{"compound": "Cr3AlZn2S8", "space_group": "R-3m", "method": "r2SCAN+rVV10", "largest single-site spin moment (m_max) [μB]": 2.757}
{"compound": "zinc-blende aluminum nitride", "system": "point defect V_N^{0}, cell size N_atoms = 54", "method": "r2SCAN", "largest single-site spin moment (m_max) [μB]": 0.026}
{"compound": "NiPSeS2", "system": "sheet", "method": "PBE", "remark": "not the ground state", "largest single-site spin moment (m_max) [μB]": 1.217}
{"compound": "2H-molybdenum disulphide", "system": "point defect Mo_S^{0}, cell size N_atoms = 24", "method": "vdW-DF-cx", "largest single-site spin moment (m_max) [μB]": 1.838}
{"compound": "alpha-molybdenum trichloride", "system": "two-dimensional crystal, 1L", "method": "rev-vdW-DF2", "largest single-site spin moment (m_max) [μB]": 0.796}
{"compound": "Li6VBr8", "space_group": "Fm-3m", "method": "rSCAN", "largest single-site spin moment (m_max) [μB]": 2.661}
{"compound": "inverse Heusler AlCoMn2", "method": "PBE+D2", "remark": "doubtful", "largest single-site spin moment (m_max) [μB]": 2.400}
{"compound": "ordered Ge1.5Si1.5N4", "space_group": "Pm", "system": "point defect V_Si^{0} (site 1 of 3), cell size N_atoms = 28", "method": "PBE", "remark": "doubtful", "largest single-site spin moment (m_max) [μB]": 0.327}
{"compound": "Pb2FeNbO6", "space_group": "Pmm2", "experiment": "PbFe0.5Nb0.5O3 (alloy, rhombohedral perovskite, R3): ordered moment = 2.55 μB (polycrystal, for Fe, 4.2 K, neutron diffraction)", "method": "PBEsol+U", "remark": "not the ground state", "largest single-site spin moment (m_max) [μB]": 4.285}
{"compound": "SrTiGeO5", "space_group": "P21/c", "system": "neutral Sr vacancy, 32-atom cell", "method": "r2SCAN", "largest single-site spin moment (m_max) [μB]": 0.611}
{"compound": "VNbAs2Cl2", "space_group": "P2/m", "system": "Ta substituting for Nb, 1 in 4", "method": "PBEsol", "remark": "doubtful: the cell may not be fully relaxed", "largest single-site spin moment (m_max) [μB]": 1.386}
{"compound": "ilmenite nickel(II) titanate", "space_group": "R-3", "experiment": "ordered moment = 2.3 μB (for Ni, neutron diffraction)", "method": "mBJ", "largest single-site spin moment (m_max) [μB]": 1.763}
{"compound": "MnSb2F12", "space_group": "P-1", "system": "two-dimensional crystal, number of layers: 2", "method": "HSE06", "largest single-site spin moment (m_max) [μB]": 4.281}
{"compound": "O3-type sodium chromium disulfide", "experiment": "ordered moment = 2.48 μB (for Cr, powder neutron diffraction)", "method": "PBEsol", "largest single-site spin moment (m_max) [μB]": 2.681}
{"compound": "Bi2MnTe4", "space_group": "R-3m", "system": "with +3% equibiaxial strain applied parallel to (0001)", "experiment": "unstrained Bi2MnTe4 (R-3m): ordered moment = 4.04 μB (for Mn, 10 K, neutron powder diffraction)", "method": "rev-vdW-DF2", "largest single-site spin moment (m_max) [μB]": 4.197}
{"compound": "InGa2Al2N5", "space_group": "Cm", "system": "neutral N vacancy (next to 3 Ga and 1 In), 30-atom cell", "method": "WC", "largest single-site spin moment (m_max) [μB]": 0.073}